Computed values

With PBEsol, we obtain for Al2Cu2IrAg in Fmm2 a volume of 14.5 Å³/atom.

Calculations on MoTaSi2C4 in P3m1 with SevenNet-0 (machine-learned potential) yield an energy of formation of -0.04 eV/atom.

Calculations on La2S2Se in R-3m with r2SCAN+D3(BJ) yield a volume of 30.6 Å³/atom.

Calculations on InBi in P-6m2 (-1% uniaxial strain along [0001]) with PBEsol (remark: doubtful: the k-mesh, or the interpolation on it, may be too coarse) yield a density of states within about 0.2 eV of the Fermi level of 0.548 states/eV per atom.

Calculations on CuFeHf4P2 in Pm (ε_[001] = +1%, uniaxial) with PBEsol yield a volume of 16.0 Å³/atom.

Calculations on Ti3Ta in I4/mmm with WC yield a density of states within about 0.2 eV of the Fermi level of 1.559 states/eV per atom and a mean Fermi velocity of 3.055 10⁵ m/s.

With HSE06, we obtain for Sr2HfPtO6 in Fm-3m (at 5 GPa) a lattice constant a of 7.962 Å, a density of 8.486 g/cm³, a mean distance to the nearest neighbour of 2.141 Å, a shortest distance from O to its first shell of neighbours of 1.967 Å, a longest distance from O to its first shell of neighbours of 2.014 Å and a change in volume of -2.445 %.

With HSE06+D3, we obtain for C5H4As2O3Se2 in P-1 (at 2 GPa) a mean electron mass of 1.48 m_e.

Calculations on AlGaNi2CoFeTi2 in Pmm2 with r2SCAN yield a lattice constant a of 4.129 Å, a lattice constant b of 4.133 Å, a lattice constant c of 5.849 Å, a density of 7.063 g/cm³ and a mean distance to the nearest neighbour of 2.522 Å.

With PBEsol, we obtain for Ca2CrSbO6 in C2/m a volume of 11.4 Å³/atom.

With OFR2, we obtain for Al3Rh2 in Fddd (remark: doubtful: it includes the strain energy of another functional's geometry) an energy relative to the I4/mmm structure of 26.67 meV/atom.

With PBEsol, we obtain for NiCoHfSi2 in Cccm (+2.4% (001) biaxial strain, out-of-plane dimension fixed) a density of states within about 0.2 eV of the Fermi level of 0.627 states/eV per atom, an energy relative to the unstrained cell of 20.92 meV/atom and a mean in-plane stress, positive in tension of 10.20 GPa.

Experimentally, MoCaO4 (I41/a) has a band gap of 4.5 eV (tetragonal scheelite, single crystal, optical absorption). With PBEsol, we obtain for scheelite-type MoCaO4 in I41/a a calculated smallest direct gap of 3.354 eV.

Calculations on Pt2FeCr in Pmm2 with PET-OMat-S (machine-learned potential) (remark: not the ground state) yield a volume of 13.3 Å³/atom.

With rSCAN, we obtain for ThTeF2 in Pmmn a volume of 19.4 Å³/atom.

With GW (G₀W₀@r2SCAN), we obtain for InSb3S3Te3 in Pm a calculated smallest direct gap of 0.931 eV.